{"formula": "Ti2IrRh", "sg": "#225", "xc": "DFT-r2SCAN", "density [g/cm³]": 10.94, "mean distance to the nearest neighbour [Å]": 2.681, "lattice constant a [Å]": 6.191, "mean distance from the Ti site to its 8 nearest neighbours [Å]": 2.681}
{"formula": "SrZn2O3", "sg": "#71", "xc": "AK13", "mean electronic relative permittivity": 3.899, "long-wavelength refractive index (mean over directions)": 1.975}
{"formula": "Ca6S5Se", "sg": "#12", "case": "-2% uniaxial strain along [100]", "xc": "LDA (VWN)", "computed smallest direct gap [eV]": 2.684}
{"formula": "InAlSe2Te", "sg": "#8", "case": "+1.6% biaxial strain in the (001) plane, other dimensions held", "xc": "r²SCAN+D3(BJ)", "remark": "without LO-TO splitting", "top optical phonon [cm-1]": 313}
{"formula": "Ta2WNbC4", "sg": "#65", "xc": "DFT-PBEsol", "elastic Debye temperature [K]": 621.2}
{"formula": "Pd2NiGa", "sg": "#123", "xc": "DFT-HSE06", "transverse speed of sound in a polycrystal [km/s]": 2.584, "elastic Debye temperature [K]": 359.1}
{"formula": "rutile MoO2", "case": "+1.2% shear strain between [110] and [001]", "lab value": "MoO2 (monoclinic, P21/c): highest zone-centre phonon 740 cm⁻¹ (film, Raman spectroscopy)", "xc": "DFT-r2SCAN", "remark": "without LO-TO splitting", "top optical phonon [cm-1]": 604}
{"formula": "NiIn2S4", "sg": "C2/m", "xc": "DFT-HSE06", "largest spin moment on one atom [μB]": 1.592}